Within r²SCAN, ScTaO4 (scandium tantalate) [I41md] is found to have a density of 6.719 g/cm³, a mean distance to the nearest neighbour of 1.983 Å, a lattice constant a of 6.742 Å, a lattice constant c of 6.305 Å and a mean distance from the Sc site to its 6 nearest neighbours of 2.108 Å. Within rev-vdW-DF2, Si2CGe [P3m1] (under uniaxial strain of +2.25% in the [1-100] direction, other dimensions fixed) is found to have a density of states within about 0.4 eV of the Fermi level of 0.218 states/eV per atom. In the lab, Sb2S3 (Pnma) shows a volume of 24.25 Å³/atom (diffraction). Within revPBE+D3(BJ), Sb2S3 (antimony trisulfide) [C2/m] is found to have a volume of 22.4 Å³/atom. Cs2AgGaCl6 [P-3m1] (+2.4% uniaxial strain along [0001], other dimensions held) was studied in PW91, where its electron effective mass equals 0.75 m_e. Within LDA, chalcopyrite MgSiN2 [I-42d] is found to have a volume of 10.4 Å³/atom. In the lab, Ga2AlN3 (alloy, P63mc) shows a band gap of 4.09 eV (film, photoluminescence peak). Ga2AlN3 [P3m1] (+4.5% shear strain between [1-100] and [0001]) was studied in GGA-PBE, where its calculated band gap equals 2.05 eV. RuCo2Pt3Ni2 [P4mm] was studied in MACE-MPA-0 (machine-learned potential) (remark: without LO-TO splitting), where its highest zone-center phonon equals 224 cm-1. Hf2Zr3N5 [C2/m] was studied in GGA-PBEsol, where its lattice constant a equals 10.62 Å, its lattice constant b equals 3.202 Å, its lattice constant c equals 7.851 Å, its density equals 10.02 g/cm³, its mean distance to the nearest neighbour equals 2.238 Å and its β of the conventional cell equals 119.5 °. Within SevenNet-0 (machine-learned potential), Na2Se (sodium selenide) [P63/mmc] (same cell size and shape as Na2S) is found to have a shear modulus (Hill average) of 11.67 GPa, a Young's modulus (Hill average) of 32.11 GPa, an elastic constant C11 of 80.21 GPa, an elastic constant C12 of 68.96 GPa, an elastic constant C13 of 23.60 GPa and an elastic constant C33 of 42.66 GPa. Within MS2, VSe2 (vanadium diselenide) [P-3m1] (remark: doubtful) is found to have a largest spin moment on one atom of 1.066 μB. Within r2SCANh, GeZr2SiO8 [Cmmm] (Cmm2 order with 80% unlike pairs) (remark: doubtful: it includes the strain energy of another functional's geometry) is found to have an energy relative to the Cmm2 order with 60% unlike pairs of 16.62 meV/atom. Sc2InN3 [Immm] ((001)-plane biaxial strain: +2.4%) was studied in RPBE, where its calculated smallest direct gap equals 1.751 eV. Within GGA-PBEsol, GaAlAsSb [R3m] is found to have a volume of 25.7 Å³/atom. ordered Si0.5Ge0.125Sn0.375 [P2] (uniaxial [010] strain of +3%) was studied in vdW-DF, where its density of states within about 0.2 eV of the Fermi level equals 0.026 states/eV per atom. Within GGA-PBEsol, Mo3Ru3P2 [Pm] is found to have a formation energy of -0.17 eV/atom. Experiment gives unstrained ZnS (F-43m) a volume of 19.78 Å³/atom (diffraction). Within PET-OMat-S+D3(BJ) (machine-learned potential), sphalerite (zinc sulfide) ((001)-plane biaxial strain: -1.2%) is found to have a volume of 19.3 Å³/atom. Experimentally, CO2 (Pa-3) has a volume of 14.82 Å³/atom (150 K, diffraction). Within SevenNet-l3i5 (machine-learned potential), CO2 (carbon dioxide) [Fd-3m] is found to have a volume of 11.1 Å³/atom. Within GGA-PBE, zinc-blende cupric oxide is found to have a bulk modulus of 135 GPa. As measured, InN (F-43m) has a highest zone-centre phonon of 457 cm⁻¹ (film, Raman scattering). Within GFN1-xTB (tight binding), wurtzite indium nitride ((0001)-plane biaxial strain: +1.5%) (remark: without LO-TO splitting) is found to have a highest zone-center phonon of 422 cm-1. Within LDA, an ultrathin sheet of ordered In0.5Ga0.5S0.5Se0.5 (biaxial in-plane strain ε = +1%) is found to have a calculated band gap of 1.36 eV. Within GGA-PBE, rock-salt lanthanum arsenide ((001)-plane biaxial strain: +3%) (remark: doubtful) is found to have a density of states within about 0.2 eV of the Fermi level of 0.078 states/eV per atom. Ta2TiW2C5 [C2/m] was studied in revTPSS, where its density of states within about 0.2 eV of the Fermi level equals 0.330 states/eV per atom. ordered CdS0.5Te0.5 [R-3m] was studied in GGA-PBEsol, where its volume equals 23.3 Å³/atom. ordered Ga0.4Al0.6Sb [I-4m2] (P = 6 GPa) was studied in GGA-PBE, where its lattice constant a equals 4.273 Å, its lattice constant c equals 29.91 Å, its density equals 5.043 g/cm³, its mean distance to the nearest neighbour equals 2.607 Å and its mean distance from the Sb site to its 4 nearest neighbours equals 2.608 Å. As measured, KTaO3 (Pm-3m) has a volume of 12.69 Å³/atom (298 K, diffraction). KTaO3 (potassium tantalate) [Pm-3m] (initialized in the R3c phase) was studied in MACE-MPA-0 (machine-learned potential), where its volume equals 13.1 Å³/atom. Within mBJ, AlBN2 [P3m1] is found to have a hole mass (harmonic mean over directions) of 0.984 m_e. Within GGA-PBE, PbAs2S4 [Pnma] (P = 3 GPa) is found to have a calculated band gap of 0.64 eV. AgBi2S3Br [P21/m] was studied in GGA-PBEsol, where its hole mass (harmonic mean over directions) equals 0.526 m_e. ordered PbHf0.5Ti0.5O3 [P4/mmm] (P = 1.5 GPa) was studied in GGA-PBEsol, where its calculated band gap equals 1.61 eV. Sr2HfSnO6 [I4/m] (+1% uniaxial strain along [110]) was studied in SevenNet-0+D3(BJ) (machine-learned potential) (remark: without LO-TO splitting), where its highest zone-center phonon equals 768 cm-1. Within GGA-PBEsol, PtNiSi2 [Pmc21] is found to have a volume of 13.4 Å³/atom. Within PET-OMat-S (machine-learned potential), Y2Sc2InN5 [R3m] is found to have a lowest optical phonon at the zone centre (negative if imaginary) of 81.73 cm⁻¹.